Benchmark for NaAlF4 (Cmcm)

### Volume
| source | value | notes |
|---|---|---|
| measured | 11.86 Å³/atom | 293 K, diffraction |
| measured | 11.84 Å³/atom | diffraction |
| AFQMC on the volume (with the RPA's size correction and r2SCAN+rVV10's curve) | 11.94 Å³/atom | calculated |
| PBEsol | 11.99 Å³/atom | calculated |
| r2SCAN+rVV10 | 11.66 Å³/atom | calculated |
| PBE | 12.46 Å³/atom | calculated |
| PBE0 | 12.01 Å³/atom | calculated |
| PET-MAD-S 1.6 (machine-learned potential) | 11.81 Å³/atom | calculated |
| HSE06 | 12.01 Å³/atom | calculated |
| r2SCAN0 | 11.59 Å³/atom | calculated |
| r2SCAN | 11.81 Å³/atom | calculated |